Compound & Space group & System & Method & Result & experiment \\
\hline
TlSbPBr & R3m, #160 & (0001) in-plane biaxial strain of +0.8% & GGA-PBEsol & unit-cell edge length a 4.004 Å; c-axis lattice parameter 23.84 Å; crystallographic density D$_{x}$ 6.575 g cm⁻³; mean NN distance 2.886 Å; min. Tl–1NN distance 3.099 Å; longest Tl bond length in the first coordination shell 3.168 Å & - \\
In2GaAlO6 & P-6m2 & -1.5% uniaxial strain along [11-20] & LDA & unit-cell edge length a 3.262 Å; c-axis lattice parameter 11.91 Å; crystallographic density D$_{x}$ 6.460 g cm⁻³; mean NN distance 1.941 Å; min. O–1NN distance 1.860 Å; longest O bond length in the first coordination shell 2.166 Å & - \\
Co$_{4}$InBi & P$\bar{6}$m2, #187 & 6 GPa & GGA-PBEsol & unit-cell edge length a 4.257 Å; c-axis lattice parameter 5.133 Å; crystallographic density D$_{x}$ 11.54 g cm⁻³; mean NN distance 2.455 Å; min. Co–1NN distance 2.451 Å; longest Co bond length in the first coordination shell 2.800 Å & - \\
spinel MgGa$_{2}$O$_{4}$ & - & 10 GPa & GGA-PBEsol & unit-cell edge length a 8.225 Å; crystallographic density D$_{x}$ 5.438 g cm⁻³; mean NN distance 1.942 Å; ⟨d⟩ from the Ga site to its 6 NNs 1.974 Å & MgGa2O4 (partly inverse spinel, Fd-3m) at ambient pressure: a = 8.28 Å (inversion parameter 0.33); MgGa2O4 (spinel, Fd-3m) at ambient pressure: density = 5.298 g/cm³ (X-ray density) \\
Na3PaF8 & I4/mmm & +1.2% uniaxial strain along [001] & r²SCAN & unit-cell edge length a 5.411 Å; c-axis lattice parameter 10.95 Å; crystallographic density D$_{x}$ 4.684 g cm⁻³; mean NN distance 2.258 Å; min. Pa–1NN distance 2.209 Å; longest Pa bond length in the first coordination shell 2.209 Å & unstrained Na3PaF8 (tetragonal, I4/mmm): a = 5.487, c = 10.89 Å \\
ordered Sn$_{0.5}$Ge$_{0.5}$O & P4/nmm, #129 & - & rev-vdW-DF2 & unit-cell edge length a 3.730 Å; c-axis lattice parameter 9.223 Å; crystallographic density D$_{x}$ 5.781 g cm⁻³; mean NN distance 2.165 Å; min. O–1NN distance 2.111 Å; longest O bond length in the first coordination shell 2.218 Å & - \\
CaY & Pm$\bar{3}$m, #221 & - & GGA-PBE & unit-cell edge length a 4.148 Å; crystallographic density D$_{x}$ 3.000 g cm⁻³; mean NN distance 3.593 Å; min. Ca–1NN distance 3.593 Å; longest Ca bond length in the first coordination shell 3.593 Å & - \\
Ruddlesden-Popper Ba$_{2}$SnO$_{4}$ & - & - & GGA-PBE & unit-cell edge length a 4.210 Å; c-axis lattice parameter 13.40 Å; crystallographic density D$_{x}$ 6.395 g cm⁻³; mean NN distance 2.256 Å; min. Sn–1NN distance 2.085 Å; longest Sn bond length in the first coordination shell 2.105 Å & a = 4.14, c = 13.295 Å (K2MgF4 type); Ba2SnO4 (I4/mmm): density = 6.4 g/cm³ (nanostructure, experimental, nanocrystalline powder, hydrostatic in toluene) \\
Fe$_{2}$CoNi$_{2}$ & R$\bar{3}$m, #166 & (0001) in-plane biaxial strain of -0.75% & GGA-PBEsol & unit-cell edge length a 2.443 Å; c-axis lattice parameter 30.73 Å; crystallographic density D$_{x}$ 9.028 g cm⁻³; mean NN distance 2.443 Å; min. Fe–1NN distance 2.443 Å; longest Fe bond length in the first coordination shell 2.564 Å & - \\
BeZnS$_{2}$ & P3m1, #156 & (0001) in-plane biaxial strain of +3% & GGA-PBE & unit-cell edge length a 3.749 Å; c-axis lattice parameter 5.950 Å; crystallographic density D$_{x}$ 3.176 g cm⁻³; mean NN distance 2.198 Å; min. Zn–1NN distance 2.333 Å; longest Zn bond length in the first coordination shell 2.346 Å & - \\
AuBiZr$_{2}$O$_{6}$ & P4/mmm, #123 & 1.5 GPa & GGA-PBEsol & unit-cell edge length a 4.014 Å; c-axis lattice parameter 8.353 Å; crystallographic density D$_{x}$ 8.443 g cm⁻³; mean NN distance 2.191 Å; min. Zr–1NN distance 2.041 Å; longest Zr bond length in the first coordination shell 2.105 Å & - \\
Al$_{2}$NP & P3m1, #156 & - & GGA-PBE & unit-cell edge length a 3.486 Å; c-axis lattice parameter 5.797 Å; crystallographic density D$_{x}$ 2.693 g cm⁻³; mean NN distance 2.036 Å & - \\
ReMo$_{3}$S$_{5}$Se$_{3}$ & P3m1 & +1.6% (0001) biaxial strain & PBE+D3(BJ) & unit-cell edge length a 3.263 Å; c-axis lattice parameter 24.24 Å; crystallographic density D$_{x}$ 6.472 g cm⁻³; mean NN distance 2.439 Å; min. S–1NN distance 2.391 Å; longest S bond length in the first coordination shell 2.416 Å & - \\
Ba$_{2}$OI$_{2}$ & Ibam, #72 & - & GGA-PBE & unit-cell edge length a 7.760 Å; b lattice parameter 14.04 Å; c-axis lattice parameter 6.870 Å; crystallographic density D$_{x}$ 4.832 g cm⁻³; mean NN distance 2.978 Å; min. Ba–1NN distance 2.541 Å & a = 7.492, b = 13.909, c = 6.747 Å (re-indexed published powder X-ray pattern, on the paper's own axes) \\
PrBiTe$_{2}$Cl$_{2}$ & P4mm, #99 & ε_[110] = -0.5%, uniaxial & PBE+D3(BJ) & unit-cell edge length a 4.452 Å; c-axis lattice parameter 8.242 Å; crystallographic density D$_{x}$ 6.872 g cm⁻³; mean NN distance 2.922 Å; min. Bi–1NN distance 2.952 Å; longest Bi bond length in the first coordination shell 3.290 Å & - \\
HfZrNi$_{2}$Si$_{4}$ & Pm, #6 & (001) in-plane biaxial strain of -1.5% & LDA & unit-cell edge length a 5.045 Å; b lattice parameter 3.759 Å; c-axis lattice parameter 5.692 Å; crystallographic density D$_{x}$ 7.683 g cm⁻³; mean NN distance 2.412 Å; min. Ni–1NN distance 2.326 Å & - \\
Ta$_{2}$Mo$_{4}$CN$_{5}$ & P3m1, #156 & - & GGA-PBE & unit-cell edge length a 2.897 Å; c-axis lattice parameter 17.27 Å; crystallographic density D$_{x}$ 10.95 g cm⁻³; mean NN distance 2.192 Å; min. Ta–1NN distance 2.211 Å; longest Ta bond length in the first coordination shell 2.239 Å & - \\
GeSi$_{2}$C$_{2}$ & R3m, #160 & - & rev-vdW-DF2 & unit-cell edge length a 2.911 Å; c-axis lattice parameter 53.24 Å; crystallographic density D$_{x}$ 3.897 g cm⁻³; mean NN distance 1.912 Å; min. Si–1NN distance 1.817 Å; longest Si bond length in the first coordination shell 1.965 Å & - \\
InGaO$_{3}$ & Cm, #8 & ε_[010] = -0.75%, uniaxial & GGA-PBEsol & unit-cell edge length a 12.57 Å; b lattice parameter 3.206 Å; c-axis lattice parameter 6.025 Å; crystallographic density D$_{x}$ 6.439 g cm⁻³; mean NN distance 1.944 Å; min. O–1NN distance 1.853 Å & - \\
CsDyMnSe$_{3}$ & Cmcm, #63 & - & GGA-PBE & unit-cell edge length a 4.214 Å; b lattice parameter 16.25 Å; c-axis lattice parameter 11.08 Å & - \\
BiSbNb$_{2}$Cl$_{16}$ & C2, #5 & - & PBE+D3(BJ) & unit-cell edge length a 12.45 Å; b lattice parameter 15.04 Å; c-axis lattice parameter 7.354 Å; crystallographic density D$_{x}$ 3.136 g cm⁻³; mean NN distance 2.385 Å; interaxial angle β in the conventional cell 123.5 degrees & - \\
Sr$_{3}$ZrTi$_{2}$O$_{9}$ & P4/mmm, #123 & - & GGA-PBE & unit-cell edge length a 4.036 Å; c-axis lattice parameter 12.01 Å; crystallographic density D$_{x}$ 5.040 g cm⁻³; mean NN distance 2.142 Å; min. O–1NN distance 1.927 Å; longest O bond length in the first coordination shell 2.127 Å & - \\
Cu2S & P43212 & - & r²SCAN & unit-cell edge length a 4.060 Å; c-axis lattice parameter 10.60 Å; crystallographic density D$_{x}$ 6.053 g cm⁻³; mean NN distance 2.273 Å; min. Cu–1NN distance 2.273 Å; longest Cu bond length in the first coordination shell 2.734 Å & a = 3.996, c = 11.287 Å (diffraction), density = 5.93 g/cm³ (tetragonal, quenched high-pressure form, specific gravity) \\
CaCr2PAs & P3m1 & at 4 GPa & GGA-PBE & unit-cell edge length a 3.856 Å; c-axis lattice parameter 6.992 Å; crystallographic density D$_{x}$ 4.609 g cm⁻³; mean NN distance 2.465 Å; average Cr-site bond length (first coordination sphere) 2.482 Å & - \\